DFT results

[DD-r2SCANH] CNSF5 (Pnma): calculated band-gap energy = 11.2 eV
[HSE06 hybrid DFT] RbInO (C2/m): calculated band-gap energy = 1.1 eV
[HSE06 hybrid DFT] Lu2Si2O7 (P43212): calculated band-gap energy = 7.0 eV [expt.: Lu2Si2O7 (C2/m): optical gap 7.15 eV (10 K, exciton peak in synchrotron VUV luminescence excitation)]
[r2SCAN+rVV10] Ti3Cd (Pm-3m), spin-restricted: calculated band-gap energy = 0.0 eV
[HSE06 hybrid DFT] CuTi2O5 (C2/c): calculated band-gap energy = 3.5 eV
[DD-r2SCANH with spin-orbit coupling] Ca3SbBO3 (P63/mmc): calculated band-gap energy = 3.4 eV
[r2SCAN+rVV10] La4Si2I (R-3m), no spin: calculated band-gap energy = 0.0 eV
[r2SCAN+rVV10] BaPd(SeO3)2 (C2/c): calculated band-gap energy = 1.9 eV [expt.: band gap 2.15 eV (powder, diffuse reflectance absorption edge)]
[HSE06 with spin-orbit coupling] MgHgSeS (R3m): calculated band-gap energy = 1.1 eV
[r2SCAN meta-GGA] Al2IrO6 (P42/mnm): calculated band-gap energy = 0.0 eV
[HSE06 hybrid DFT] Pr15InI16O80 (C2) (remark: 4f levels left out): calculated band-gap energy = 3.1 eV
[HSE06 hybrid DFT] AgCd2GaSe4 (Cm): calculated band-gap energy = 0.7 eV [expt.: AgCd2GaSe4 (phase not stated): band gap 1.74 eV (77 K, approximate value)]